DFT results

DFT (PBEsol) run on zinc-blende AlAs [F-43m] finished: V/N = 23 Å³/atom [observed: volume 22.67 Å³/atom (diffraction)]
PET-OMat-S (machine-learned potential) run on CoNi2Si6 [P-3m1, trigonal] finished: V/N = 13 Å³/atom
DFT (PBE) run on MgZnSe2 [P63mc] finished: V/N = 25 Å³/atom
r2SCAN meta-GGA run on ThOSe [P4/nmm, tetragonal] finished: V/N = 19 Å³/atom [observed: volume 18.88 Å³/atom (100 K, diffraction)]
DFT (PBE) run on ZrTi3N4 [C2/m, monoclinic] finished: V/N = 10 Å³/atom
DFT (PBE) run on ZrHf5C5N [Cm, monoclinic] finished: V/N = 12 Å³/atom
DFT (PBE) run on La4AgHgCu2Sb8 [I-42m, tetragonal] finished: V/N = 26 Å³/atom
SevenNet-0 (machine-learned potential) run on Si6GeC2Sn3 [Cm, monoclinic] (remark: doubtful: it relaxed to a cell whose proportions differ from the given one's by over 8%) finished: V/N = 19 Å³/atom